HSE06 hybrid DFT predicts that BeB<sub>2</sub>S<sub>4</sub> (I-4) (temperature: 300) has a κ<sub>L</sub> along c at room temperature (HSE06, phonon BTE) of 77.92 W m⁻¹ K⁻¹. r2SCAN meta-GGA predicts that Cd<sub>4</sub>BeS<sub>5</sub> (I-4) has a G of 23 GPa and a Young's modulus (Y) of 62 GPa. HSE06 hybrid DFT gives Pb<sub>2</sub>FeRuO<sub>6</sub> (R3) a calculated smallest valence-to-conduction band separation at the same k-point of 2.05 eV, a theoretical density of 8.96 g/cm3 and an E<sub>hull</sub> (compound itself excluded from the hull) of 58 meV per atom. r2SCAN+U predicts that Na2CeNiO4 (P4122) has a formation energy of -2.32 eV per atom. HSE06 hybrid DFT gives cadmium diphosphide (I4<sub>1</sub>22) a formation energy of -0.17 eV per atom. r2SCAN+rVV10 gives CsCuAuVTe<sub>4</sub> (Pna2<sub>1</sub>) a net spin moment of 0.00 μB/atom. r2SCAN+U gives Na3Li2Cu3Ti4O12 (P-62m) a theoretical density of 4.21 g/cm3 and an E<sub>hull</sub> (compound itself excluded from the hull) of 8 meV per atom. r2SCAN+rVV10 gives ZrNi2Al4Si (I4/mmm) a formation energy of -0.59 eV per atom. r2SCAN meta-GGA gives Au<sub>4</sub>Ge<sub>3</sub> (I4<sub>1</sub>/amd) a theoretical density of 11.75 g/cm3, an atomization energy per atom of 3.50 eV per atom and a density of states at the Fermi energy of 0.34 per eV per atom. Boltzmann equation in r2SCAN+U, with Cu's mass set to 197 predicts that CuCo<sub>2</sub>AuO<sub>4</sub> (P-6m2) (temperature: 300, mass of: Cu, mass: 197.0) has a κ<sub>l</sub>,avg (300 K, BTE, r2SCAN+U, mass of one element modified) of 72.35 W m⁻¹ K⁻¹, a lattice thermal conductivity along the most conductive direction at room temperature from the Boltzmann transport equation (r2SCAN+U, atomic mass of one element changed) of 86.04 W m⁻¹ K⁻¹, a lattice thermal conductivity along the least conductive direction at room temperature (BTE, r2SCAN+U, atomic mass of one element modified) of 44.95 W m⁻¹ K⁻¹, a ratio of highest to lowest directional lattice thermal conductivity at room temperature from the Boltzmann transport equation with r2SCAN+U and a modified atomic mass for one element of 1.91, an average κ<sub>L</sub> without isotope scattering at room temperature (r2SCAN+U BTE, one element's mass changed) of 73.29 W m⁻¹ K⁻¹ and a mean phonon Γ/ω at room temperature (r2SCAN+U BTE, atomic mass of one species altered) of 1.60 %. When AgAlS2 (I-42d) is measured, the band gap is 3.13 eV (chalcopyrite). HSE06 hybrid DFT gives chalcopyrite silver aluminum sulfide a calculated VBM–CBM gap of 3.16 eV. full matrix elements in PBEsol, on HSE06's bands predicts that ordered W<sub>0.5</sub>Mo<sub>0.5</sub>Se<sub>2</sub> (P-6m2) (carriers: electrons) has an electron mobility μ<sub>e</sub> (full matrix elements) of 350 cm2/V·s. Boltzmann equation in r2SCAN predicts that Cs<sub>5</sub>SiBiAs<sub>2</sub> (P2<sub>1</sub>/m) (temperature: 300) has an average frequency-normalised phonon linewidth at room temperature (Boltzmann transport, r2SCAN) of 11.17 %. In the lab, PdS2 (Pbca) shows a volume of 18.99 Å³/atom (diffraction). r2SCAN meta-GGA gives palladium disulfide (Pnnm) a V/N of 20.3 Å^3/atom. r2SCAN meta-GGA predicts that Na<sub>2</sub>Li<sub>2</sub>NbO<sub>4</sub> (P2/c) has a formation energy of -2.22 eV per atom. r2SCAN meta-GGA gives BaSrCrWO<sub>6</sub> (F-43m) a G of 106 GPa and a Young's modulus (Y) of 266 GPa. r2SCAN meta-GGA predicts that ScHSe (P-6m2) has a theoretical density of 4.98 g/cm3, an E<sub>hull</sub> (compound itself excluded from the hull) of -51 meV per atom and an atomization energy per atom of 4.37 eV per atom. r2SCAN+rVV10 predicts that GeSbTe3 (P-31m) has a lattice thermal conductivity along the a axis at room temperature from the Boltzmann transport equation with r2SCAN of 2.17 W m⁻¹ K⁻¹, a b-axis lattice thermal conductivity at room temperature from the Boltzmann transport equation with r2SCAN of 2.17 W m⁻¹ K⁻¹, a lattice thermal conductivity along the c axis at room temperature (BTE, r2SCAN) of 0.86 W m⁻¹ K⁻¹, a κ-weighted median phonon MFP (r2SCAN, BTE, 300 K) of 32.4 nm, a directionally averaged lattice thermal conductivity κ<sub>l</sub> at room temperature for a monoisotopic composition (Peierls–Boltzmann equation, r2SCAN) of 1.74 W m⁻¹ K⁻¹ and a four-phonon (4ph) share of scattering among the phonons responsible for heat transport at room temperature from the Peierls–Boltzmann equation in r2SCAN of 8.6 %. Boltzmann equation in r2SCAN+U predicts that ilmenite-type CuVO<sub>3</sub> (R-3) (temperature: 300) has a r2SCAN+U direction-averaged lattice thermal conductivity κ<sub>L</sub> at room temperature of 3.72 W m⁻¹ K⁻¹, a κ<sub>lat</sub> along the lowest-conductivity axis (T = 300 K, BTE, r²SCAN+U) of 2.36 W m⁻¹ K⁻¹, a lattice thermal conductivity anisotropy κ<sub>max</sub>/κ<sub>min</sub> at room temperature (r2SCAN+U, BTE) of 1.87, a mean fractional linewidth ⟨Γ/ω⟩ at room temperature from the r2SCAN+U phonon Boltzmann equation of 4.60 % and a coherence fraction κ<sub>C</sub>/κ<sub>L</sub> at room temperature (r2SCAN+U, BTE) of 14.00 %. r2SCAN meta-GGA predicts that Li<sub>5</sub>B<sub>6</sub>C<sub>6</sub> (P-31m) has a bulk modulus of 144 GPa. r2SCAN+U predicts that YCu<sub>2</sub>O<sub>4</sub> (C2/c) has a calculated smallest valence-to-conduction band separation at the same k-point of 0.84 eV. r2SCAN meta-GGA predicts that the (100) surface plane of LaAlO (P4/nmm) has a work function φ of 2.00 eV. r2SCAN+D4 predicts that Y<sub>3</sub>C<sub>2</sub>Cl<sub>2</sub> (R-3m) has a bulk modulus of 47 GPa. r2SCAN meta-GGA gives Zr<sub>5</sub>Ni<sub>4</sub>P<sub>4</sub> (I4/m) a net spin moment of 0.00 μB/atom.